DFT results

[PBE] ferroelectric LN, Na-on-Li substitution, 1 in 8: unit cell dimension a = 5.242 angstrom, lattice constant c = 14.00 angstrom, average distance from the dopant site to its 6 nearest neighbors = 2.331 angstrom, change in average atomic volume = 2.144 %
[PBE] monoclinic InAlGaBP4 (space group Pm), Cd-on-In substitution, 1 in 4: unit cell dimension a = 6.638 angstrom, lattice parameter b = 3.741 angstrom, lattice constant c = 6.670 angstrom, average distance from the dopant site to its 4 nearest neighbors = 2.468 angstrom, change in average atomic volume = -0.793 %
[r²SCAN+D3(BJ)] orthorhombic beryllium bromide (space group Ibam): unit cell dimension a = 5.512 angstrom, lattice parameter b = 10.40 angstrom, lattice constant c = 5.527 angstrom, density ρ = 3.540 g/cc, average nearest-neighbor distance ⟨dNN⟩ = 2.189 angstrom, average distance d_avg from Br to the 2 nearest atoms = 2.189 angstrom [expt.: a = 5.569, b = 10.405, c = 5.543 Å (diffraction, on the paper's own axes), density 3.465 g/cm³ (orthorhombic, 298 K)]
[PBEsol] Cs2AgInCl6 double perovskite (space group Fm-3m): unit cell dimension a = 10.38 angstrom, density ρ = 4.164 g/cc, average nearest-neighbor distance ⟨dNN⟩ = 2.772 angstrom, average distance d_avg from Cs to the 12 nearest atoms = 3.671 angstrom [expt.: a = 10.469 Å (213 K, diffraction)]
[PBE] rhombohedral InBP2 (space group R3m): unit cell dimension a = 3.681 angstrom, lattice constant c = 18.91 angstrom, density ρ = 4.210 g/cc, average nearest-neighbor distance ⟨dNN⟩ = 2.136 angstrom, minimum atomic pair distance r_min = 1.943 angstrom
[PBE] rhombohedral Hf3O (space group R-3c), Se-on-O substitution, 1 in 8: unit cell dimension a = 5.646 angstrom, lattice constant c = 15.68 angstrom, average distance from the dopant site to its 6 nearest neighbors = 2.513 angstrom, change in average atomic volume = 3.621 %
[PBEsol] RhB (space group P63/mmc): unit cell dimension a = 3.363 angstrom, lattice constant c = 4.067 angstrom [expt.: a = 3.309, c = 4.224 Å (hexagonal)]
[r2SCAN] ThO2 (space group Pnma): unit cell dimension a = 6.156 angstrom, lattice parameter b = 3.765 angstrom, lattice constant c = 7.109 angstrom
[r2SCAN] Cu2CoSnS4 (space group I-42m), Fe substituting for Co, 1 in 4: unit cell dimension a = 5.392 angstrom, lattice constant c = 10.70 angstrom, average distance from the dopant site to its 4 nearest neighbors = 2.303 angstrom, change in average atomic volume = 0.407 %
[PBEsol] Ge2Sb2Se5 (space group Cm): unit cell dimension a = 12.55 angstrom, lattice parameter b = 5.651 angstrom, lattice constant c = 8.902 angstrom, density ρ = 5.686 g/cc, average nearest-neighbor distance ⟨dNN⟩ = 2.631 angstrom, average distance d_avg from Sb to the 6 nearest atoms = 2.855 angstrom
[r2SCAN] rhombohedral InGaTe2 (space group R-3m), Ge-on-Ga substitution, 1 in 7: unit cell dimension a = 4.310 angstrom, lattice constant c = 20.83 angstrom, average distance from the dopant site to its 6 nearest neighbors = 2.995 angstrom, change in average atomic volume = 0.411 %
[PBE] ScNbIr6B (space group F-43m), Sn substituting for Nb, 1 in 4: unit cell dimension a = 8.055 angstrom, average distance from the dopant site to its 12 nearest neighbors = 2.902 angstrom, change in average atomic volume = 0.606 %
[PBEsol] monoclinic Ti3IrSi4 (space group Pm): unit cell dimension a = 4.899 angstrom, lattice parameter b = 3.766 angstrom, lattice constant c = 6.138 angstrom, lattice parameter β (conventional cell) = 91.59 degrees
[PBEsol] trigonal Sn3Si3CGe5 (space group P3m1): unit cell dimension a = 3.988 angstrom, lattice constant c = 19.77 angstrom
[PBEsol] trigonal In2Ga3YN6 (space group P3m1), C-on-N substitution (site 1 of 6), 16.7% C: unit cell dimension a = 3.379 angstrom, lattice constant c = 16.91 angstrom, average distance from the dopant site to its 4 nearest neighbors = 2.132 angstrom, change in average atomic volume = 1.134 %
[PBEsol] tetragonal yttrium orthovanadate (space group I4_1/amd), Hf-on-vanadium substitution, 1 in 6: unit cell dimension a = 7.128 angstrom, lattice constant c = 6.350 angstrom, average distance from the dopant site to its 4 nearest neighbors = 1.927 angstrom, change in average atomic volume = 2.713 %
[r2SCAN] Ga4As3P (space group P-43m): unit cell dimension a = 5.612 angstrom, density ρ = 5.023 g/cc, average nearest-neighbor distance ⟨dNN⟩ = 2.408 angstrom, average distance d_avg from As to the 4 nearest atoms = 2.445 angstrom
[LDA] trigonal Sn2Ge3Si3 (space group P3m1), Mn-on-Si substitution (site 3 of 3), 1 in 12: unit cell dimension a = 4.054 angstrom, lattice constant c = 13.35 angstrom, average distance from the dopant site to its 4 nearest neighbors = 2.380 angstrom, change in average atomic volume = -0.269 %
[PBEsol] monoclinic W3Mo2Si10 (space group C2/m): unit cell dimension a = 8.449 angstrom, lattice parameter b = 3.200 angstrom, lattice constant c = 15.00 angstrom, lattice parameter β (conventional cell) = 99.18 degrees
[PBEsol] zinc-blende mercuric telluride (remark: doubtful): unit cell dimension a = 6.512 angstrom [expt.: a = 6.45 Å (cF8)]
[rVV10] SnPbGe2Se4 (space group Pm), under +2.25% of biaxial strain in the (001) plane (on the ordered crystal's own axes): unit cell dimension a = 4.625 angstrom, lattice parameter b = 4.242 angstrom, lattice constant c = 11.49 angstrom
[PBEsol] orthorhombic silicon dioxide (space group Pna2_1): unit cell dimension a = 5.091 angstrom, lattice parameter b = 7.042 angstrom, lattice constant c = 5.040 angstrom, density ρ = 2.209 g/cc, average nearest-neighbor distance ⟨dNN⟩ = 1.619 angstrom, minimum atomic pair distance r_min = 1.618 angstrom [expt.: SiO2 (phase not stated): density 2.65 g/cm³ (crystalline)]
[PBE] Hf5ZrN6 (space group P31m): unit cell dimension a = 5.482 angstrom, lattice constant c = 5.459 angstrom
[rVV10] rhombohedral SnGe3I8 (space group R-3m): unit cell dimension a = 8.684 angstrom, lattice constant c = 20.84 angstrom, density ρ = 4.949 g/cc, average nearest-neighbor distance ⟨dNN⟩ = 3.070 angstrom, average interlayer distance d = 6.945 angstrom
[PBEsol] monoclinic K4CuAlF8 (space group C2/m): unit cell dimension a = 14.01 angstrom, lattice parameter b = 3.803 angstrom, lattice constant c = 8.551 angstrom, lattice parameter β (conventional cell) = 108.2 degrees
[r2SCAN] cubic Sn5Ge3 (space group P-43m), As-on-Ge substitution, 1 in 12: unit cell dimension a = 6.261 angstrom, average distance from the dopant site to its 4 nearest neighbors = 2.736 angstrom, change in average atomic volume = 0.892 %
[PBE] tetragonal Ag2CdNI (space group P4/mmm): unit cell dimension a = 4.825 angstrom, lattice constant c = 4.386 angstrom, density ρ = 7.628 g/cc, average nearest-neighbor distance ⟨dNN⟩ = 2.494 angstrom, average distance d_avg from Cd to the 2 nearest atoms = 2.193 angstrom
[LDA] rhombohedral IrCu6Al (space group R-3m), Sn-on-Al substitution, 1 in 4: unit cell dimension a = 4.063 angstrom, lattice constant c = 20.11 angstrom, average distance from the dopant site to its 8 nearest neighbors = 2.560 angstrom, change in average atomic volume = 1.809 %
[PBE] monoclinic HfTiSi2 (space group P2_1/m): unit cell dimension a = 5.141 angstrom, lattice parameter b = 3.713 angstrom, lattice constant c = 6.750 angstrom, lattice parameter β (conventional cell) = 90.96 degrees
[r2SCAN] GaTa4Se8 (space group F-43m): unit cell dimension a = 10.45 angstrom [expt.: a = 10.364 Å (single crystal, 90 K, single-crystal X-ray diffraction)]
[PBE+D3(BJ)] Hf2ZrSe5Te (space group P3m1), I substituting for Te, 1 in 4: unit cell dimension a = 3.742 angstrom, lattice constant c = 18.51 angstrom, average distance from the dopant site to its 3 nearest neighbors = 2.925 angstrom, change in average atomic volume = 0.120 %
[PBE+D3(BJ)] orthorhombic W3MoSe4Te4 (space group Pmm2), Bi-on-Te substitution (next to 1 Mo and 2 W), 1 in 8: unit cell dimension a = 3.374 angstrom, lattice parameter b = 13.45 angstrom, lattice constant c = 5.857 angstrom, average distance from the dopant site to its 3 nearest neighbors = 2.865 angstrom, change in average atomic volume = 0.262 %